Q: What does DFT-r2SCAN give for diplatinum silicide [Fm-3m]?
A: The volume is 15 Å³ per atom.
When Pt2Si (I4/mmm) is measured, the volume is 15.49 Å³/atom (diffraction).

Q: What does DFT-HSE06 give for Ca2N2F [C2/c] (biaxial ε∥ = -2%, (001) plane)?
A: The volume is 14 Å³ per atom.

Task: estimate the DFT (LDA) result for intermetallic CdPbBi2 [I-42d].
Answer: volume 37 Å³ per atom

Task: estimate the GFN1-xTB (tight binding) result for In2GaAlP4 [P3m1] (at 2 GPa).
Answer: volume 23 Å³ per atom

Task: estimate the HSEsol result for ordered Hf0.5Zr0.25Ti0.25O2 [Cmm2] (biaxial ε∥ = +1.2%, (001) plane).
Answer: volume 12 Å³ per atom

Q: What does DFT-PBEsol give for Ca3SiO [Imma] (under uniaxial strain of -1.2% in the [010] direction)?
A: The volume is 20 Å³ per atom.
When unstrained Ca3SiO (Pnma) is measured, the volume is 20.98 Å³/atom (diffraction).

Q: What does DFT-HSE06 give for SiGeSb [P-3m1]?
A: The volume is 31 Å³ per atom.

Q: What does MS-PBEl give for GaAlS3 [R3c]?
A: The volume is 18 Å³ per atom.